At the r2SCAN+rVV10 level, Bi2S in P-3m1 shows a K_0 of 38 GPa.

At the r2SCANh level, BeSiAs2 in Pna21 shows a computed smallest direct gap of 1.89 eV, a computed fundamental gap including spin–orbit effects of 1.56 eV and a density of 4.12 g/cc.

According to HSE06, Mg38GeO40 in I4/m has a V/N of 9.4 Å³/atom.

According to r2SCAN+rVV10, ordered Hg0.5Cd0.5S in I-42d has a shear modulus of 15 GPa and a Young's modulus of 41 GPa.

At the HSE06+D3 level, beta-PbO shows a computed smallest direct gap of 3.20 eV, a computed fundamental gap including spin–orbit effects of 2.83 eV, a density of 10.03 g/cc and an energy above the lowest-energy combination of other phases of 10 meV atom⁻¹. In the lab, it shows a band gap of 2.8 eV (massicot) and a density of 9.6 g/cm³ (β, orthorhombic (massicot)). In the lab, PbO (P4/nmm) shows a smallest direct gap of 2.84 eV (300 K, optical absorption).

According to r²SCAN, Rb2Zn2ThSeS4 in Cmc21 has a V/N of 27.8 Å³/atom.

According to r2SCAN+rVV10, the (01-12) surface of TlGa11Sb12 in P3m1 has a surface energy of 0.65 J/m^2.

At the r²SCAN level, CdS in Cmmm shows a donor level depth E_C − E_D (hydrogenic model) of 6.1 meV, a donor Bohr radius of 47.1 Å and a static dielectric constant for point-charge screening of 25.0.

According to r²SCAN, Sc5Hf5C2N8 in R-3m has a K_0 of 238 GPa.

At the r²SCAN level, the (001) surface of Cu2AuBeZn in I4mm (slab: large) shows a meta-GGA (r2SCAN) adsorption energy for *C of 3.58 eV, a DFT-r2SCAN CO adsorption energy of -0.48 eV and an E_ads(C) − E_ads(CO) (r²SCAN) of 4.07 eV.

At the r²SCAN level, LaVO4 in P21/c shows an E_f of -3.29 eV per atom.

According to r2SCAN+U, CaLa2Co2Si3O12 in I41/acd has a V/N of 11.9 Å³/atom.

According to r²SCAN, Y3Rh8Ga3 in Pm-3m has a V/N of 17.6 Å³/atom.

At the r²SCAN level, Ti3NbC4 in I4/mmm shows an E_f of -0.91 eV per atom.

At the r²SCAN level, Ca3(PO4)2 in P-1 shows an ε_∞ (r2SCAN) of 2.73.

At the r2SCAN+rVV10 level, Al5As3S3 in I212121 shows a shear modulus of 34 GPa and a Young's modulus of 85 GPa.

At the r²SCAN level, Li4Mg9Ta2O16 in R-3m shows a net magnetization of 0.00 μB per atom.

According to r²SCAN, the (11-23) surface of Ti3N in R-3c has a surface energy of 2.23 J/m^2.

According to r²SCAN, LiNbO2 in P-6m2 has a shear modulus of 97 GPa and a Young's modulus of 243 GPa.

According to r²SCAN, the (111) surface of Mo2RuB2 in P4/mbm has a surface energy of 2.90 J/m^2.

At the r²SCAN level, NbPt in P4/nmm shows a density of 14.46 g/cc, an energy above the lowest-energy combination of other phases of 251 meV atom⁻¹, a cohesive energy per atom of 6.51 eV per atom and a DOS at the Fermi level of 0.63 per eV per atom.

According to r²SCAN, Li2Cu2Al in R-3m has a V/N of 12.9 Å³/atom.

At the PBEsol level, Ni3Al2Te2 in R-3m shows a V/N of 16.8 Å³/atom.

At the r²SCAN level, CuPtO2 in Pmna shows a density of 10.24 g/cc, an energy above the lowest-energy combination of other phases of -33 meV atom⁻¹ and a cohesive energy per atom of 4.49 eV per atom.

At the r²SCAN level, the (001) surface of Ti4Pd20AgAu11In4 in P2/m (slab: large) shows a meta-GGA (r2SCAN) adsorption energy for *O of 2.63 eV, a DFT-r2SCAN OOH adsorption energy of 4.43 eV and an E_ads(O) − E_ads(OOH) (r²SCAN) of -1.80 eV.

According to r2SCAN+U+rVV10, CuNi2(PO4)2 in P21/c has an E_f of -1.90 eV per atom.

According to r²SCAN, Ni3GeN in Pm-3m has a V/N of 10.8 Å³/atom.

According to HSE06, Bi2O5 in C2/c has a computed band gap E_g of 0.60 eV.

At the a hybrid's calculation of manganese's light (HSE06 ΔSCF on r2SCAN+U's structure, scaled to measurement) level, Ca3TeO6 in P21/c shows a photon energy of Mn(II) emission of 2.14 eV.

At the r²SCAN level, Zr5W2Ge2C6 in P63/mmc shows a computed band gap E_g of 0.00 eV.

According to r²SCAN, Sr3ThHf2N6 in C2/m has a V/N of 15.6 Å³/atom.

At the r²SCAN level, Mo8B16H in R3m (spin-paired calculation) shows a density of 7.09 g/cc, a cohesive energy per atom of 6.25 eV per atom and a DOS at the Fermi level of 0.266 per eV per atom.